We ran r²SCAN on orthorhombic SrPdMnGe2 (No. 22) and found that its cell volume per atom is 20 Å³/atom.
When orthorhombic BaCu3O4 (No. 65) ((010) in-plane biaxial strain of +2%) is calculated with PBEsol, the cell volume per atom is 15 Å³/atom. Experimentally, unstrained BaCu3O4 (Cmmm) has a volume of 14.97 Å³/atom (diffraction).
We ran N12 on tetragonal CdSc2InN (No. 123) and found that its cell volume per atom is 18 Å³/atom.
We ran HSE06 on tetragonal HfThI8 (No. 119) and found that its cell volume per atom is 39 Å³/atom.